First-principles data

Within HSE06, La3LuCr4C2Si4 (Amm2) is found to have a calculated band gap of 0.0 eV.
rhombohedral indium iron iridium oxide In3FeIr4O14 (No. 166) was studied in PET-OMat-S (machine-learned potential), where its volume equals 12 Å³ per atom.
In the lab, bulk CuSe2 (Pa-3) shows a band gap of 0 eV (a metal, no gap). Within r2SCAN+rVV10, the (10-10) hexagonal copper selenide CuSe2 surface (No. 194) (9.8 Å film) is found to have a calculated band gap of 0.0 eV.
A (100) slab of tetragonal Ta2Co2Al intermetallic (No. 127) (10.2 Å film) was studied in OFR2, where its work function equals 4.1 eV.